Simulation summary

Task: estimate the r2SCAN+rVV10 result for AuTeI (P2_1/c).
Answer: energy of formation -0.13 eV per atom

Task: estimate the DFT-PBEsol result for rock-salt potassium bromide.
Answer: energy of formation -1.74 eV per atom
In experiments on KBr (Fm-3m), the formation enthalpy is -394 kJ/mol, or -2.04 eV/atom (298 K).

Task: estimate the BEEF-vdW result for NbMn2 (P63/mmc).
Answer: energy of formation -0.15 eV per atom
As measured, NbMn2 (P63/mmc) has a formation enthalpy of -45.04 kJ/mol (C14 Laves, MgZn2-type, 298 K, drop isoperibolic calorimetry in Ni bath).

Q: What does DFT-r2SCAN give for BaV2O6·H2O (P2_12_12_1)?
A: The energy of formation is -2.40 eV per atom.

Task: estimate the DFT-HSE06 result for Rb3Ta2AsS11 (Cc).
Answer: energy of formation -0.93 eV per atom

Task: estimate the revTPSS result for cubic perovskite barium titanate.
Answer: energy of formation -3.19 eV per atom
When BaTiO3 (P4mm) is measured, the formation enthalpy is -394.8 kcal/mol.

Task: estimate the PBE0 result for cesium tetrachloromercurate (Pnma).
Answer: energy of formation -1.58 eV per atom

Task: estimate the PET-OMATPES (a learned potential that was trained on r2SCAN), at its own relaxed structure and not DFT's result for tellurium tetrachloride (C2/c).
Answer: energy of formation -0.74 eV per atom
In the lab, it shows a formation enthalpy of -323.84 kJ/mol, or -0.67128 eV/atom (298 K).